DFT (r2SCAN) predicts that tetragonal ordered InSb0.25P0.75 (P-4m2, No. 115) has a volume of 27.9 Å³/atom.

DFT (r2SCAN) gives tetragonal Cs3NbO2(O2)2 (P-42m, No. 111) a volume of 22.0 Å³/atom.

r2SCAN+U gives triclinic KFeSi2O6 (P1, No. 1) a volume of 14.9 Å³/atom.

DFT (r2SCAN) gives rhombohedral BaHfF6 (R-3, No. 148) a volume of 14.8 Å³/atom.

DFT-PBE predicts that tetragonal Y2MgSi2 (P4/mbm, No. 127) has a volume of 21.7 Å³/atom.

r2SCAN+rVV10 predicts that rhombohedral Sr3Ge2O4Se3 (R3m, No. 160) has a volume of 21.1 Å³/atom.

r2SCAN+rVV10 predicts that orthorhombic Mn2NiGa (Pmma, No. 51) has a volume of 12.9 Å³/atom.

DFT (r2SCAN) predicts that hexagonal EuBeSi (P63/mmc, No. 194) has a volume of 19.6 Å³/atom.

r2SCAN+rVV10 gives tetragonal BeAl2Te4 (I-4, No. 82) a volume of 28.7 Å³/atom.

r2SCAN+rVV10 gives hexagonal RbPbCl3 (P63, No. 173) a volume of 36.9 Å³/atom.

DFT-PBE predicts that tetragonal PbF2 (P4/nmm, No. 129) has a volume of 16.4 Å³/atom. In the lab, PbF2 (Fm-3m) shows a volume of 17.46 Å³/atom (diffraction).

DFT-PBE gives hexagonal Ba5Sb3Cl (P63/mcm, No. 193) a volume of 39.0 Å³/atom.

DFT (r2SCAN) predicts that AgVO3 (R-3) has a volume of 11.9 Å³/atom. Experiment gives AgVO3 (C2/c) a volume of 14.08 Å³/atom (diffraction).

optB86b-vdW gives monoclinic LiHCl2 (Cm, No. 8) a volume of 19.4 Å³/atom.

hybrid DFT (HSE06) gives wurtz-stannite Ag2CdSiS4 a volume of 22.5 Å³/atom.

DFT (r2SCAN) predicts that tetragonal Ti3N4 (I4/mmm, No. 139) has a volume of 10.3 Å³/atom.

DFT (r2SCAN) gives tetragonal UNiGa3 (I4mm, No. 107) a volume of 17.5 Å³/atom.

DFT (r2SCAN) gives tetragonal La2CoCu3Si4 (P42/nnm, No. 134) a volume of 16.9 Å³/atom.

r2SCAN+rVV10 predicts that trigonal Si4C12ClF15 (P3, No. 143) has a volume of 13.6 Å³/atom.

r2SCAN+U gives orthorhombic Rb4Mn3F11 (Cmmm, No. 65) a volume of 16.6 Å³/atom.

DFT (r2SCAN) gives triclinic SbB3S6 (P-1, No. 2) a volume of 27.8 Å³/atom.

DFT-PBE gives CaSeO3 (P213) a volume of 15.2 Å³/atom.

DFT (r2SCAN) predicts that orthorhombic ordered K0.5Na0.5NiF3 (Pmc21, No. 26) has a volume of 12.2 Å³/atom.

DFT-PBE gives orthorhombic ReOs (Pmma, No. 51) a volume of 14.6 Å³/atom.

r2SCAN+rVV10 predicts that Hg3Se2F2 (I213) has a volume of 20.4 Å³/atom.

r2SCAN+D4 gives monoclinic SbNS2F6 (C2/m, No. 12) a volume of 16.4 Å³/atom.

DFT (r2SCAN) gives tetragonal NaLaTa2O7 (I-4m2, No. 119) a volume of 14.7 Å³/atom.

r2SCAN+rVV10 predicts that orthorhombic Ba2EuO3 (Cmcm, No. 63) has a volume of 18.6 Å³/atom.

DFT (r2SCAN) gives orthorhombic Co3NiB4 (Pmm2, No. 25) a volume of 7.7 Å³/atom.

r2SCAN+rVV10 predicts that triclinic KTi2VO6 (P-1, No. 2) has a volume of 13.0 Å³/atom.

DFT (r2SCAN) gives orthorhombic NaAcO2 (Pnma, No. 62) a volume of 17.6 Å³/atom.

r2SCAN+rVV10 gives triclinic MnV(BO3)2 (P-1, No. 2) a volume of 8.9 Å³/atom.